DFT results

At the r2SCAN meta-GGA level, orthorhombic Be3MoN3 in Cmcm shows an average volume per atom of 10.1 Å³/atom.

At the DFT (PBEsol) level, zinc-blende SV shows an average volume per atom of 18.5 Å³/atom. In experiments on SV (P63/mmc), the volume is 14.21 Å³/atom (diffraction).

According to HSE06 hybrid DFT, Pb3SnHgSe5 in R3m has an average volume per atom of 27.6 Å³/atom.

According to DFT (PBEsol), trigonal Co4Ni5Ru in P3m1 has an average volume per atom of 10.8 Å³/atom.

According to r2SCAN meta-GGA, monoclinic BiO2Sr2Te3Y in Cm has an average volume per atom of 28.1 Å³/atom.

According to PET-OMat-S+D3(BJ) (machine-learned potential), Ba2TiSnO6 in P4/mmm (P4/mmm order with 67% unlike pairs) has an average volume per atom of 13.6 Å³/atom.

At the DFT (PBEsol) level, monoclinic As4Ga3In5P4 in Cm shows an average volume per atom of 24.6 Å³/atom.

According to PET-OMat-S (machine-learned potential), trigonal Al6AsN2P3 in P3m1 has an average volume per atom of 17.5 Å³/atom.

At the PET-OMat-S (machine-learned potential) level, orthorhombic Al2CoPd6 in Fmmm shows an average volume per atom of 14.5 Å³/atom.

At the r2SCAN meta-GGA level, orthorhombic NbPd2 in Immm shows an average volume per atom of 15.6 Å³/atom.

According to PET-MAD-S 1.6+D3(BJ) (machine-learned potential), triclinic Al2In2Li4S5Se3 in P1 has an average volume per atom of 22.1 Å³/atom.

According to HSE06 hybrid DFT, tetragonal Cd2O8STe in P-4m2 has an average volume per atom of 27.2 Å³/atom.

According to PBEsol+D3(BJ), trigonal S2Se in P-3m1 has an average volume per atom of 18.9 Å³/atom.

At the rVV10 level, orthorhombic Al3Co3TaW in Pmm2 (remark: doubtful) shows an average volume per atom of 13.8 Å³/atom.

According to DFT (PBEsol), monoclinic CoCu11 in C2/m has an average volume per atom of 11.2 Å³/atom.

At the r2SCAN meta-GGA level, cubic Hf3Pb in Pm-3m shows an average volume per atom of 22.0 Å³/atom.

At the vdW-DF-cx level, rhombohedral Mg2O6ScW in R3 shows an average volume per atom of 11.0 Å³/atom.

According to DFT (PBEsol), tetragonal Ba2PbRuS6 in P4/mmm (at 4 GPa) has an average volume per atom of 23.0 Å³/atom.

According to r²SCAN+SOC, CdAl2O4 in Imma (+3% biaxial strain in the (001) plane) has an average volume per atom of 10.9 Å³/atom.

According to r2SCAN meta-GGA, cubic NiPV6 in Pm-3 has an average volume per atom of 12.4 Å³/atom.

At the r2SCAN meta-GGA level, rhombohedral AlFeGaSc4Zn in R3m shows an average volume per atom of 17.8 Å³/atom.

At the N12 level, rhombohedral Se6WZr3 in R-3 shows an average volume per atom of 20.7 Å³/atom.

According to HSE06+D3, trigonal F6H8N2Ti in P-3m1 has an average volume per atom of 8.3 Å³/atom. When F6H8N2Ti (P-3m1) is measured, the volume is 8.39 Å³/atom (diffraction).

According to DFT (PBEsol), tetragonal Mn2V in I4/mmm has an average volume per atom of 11.1 Å³/atom.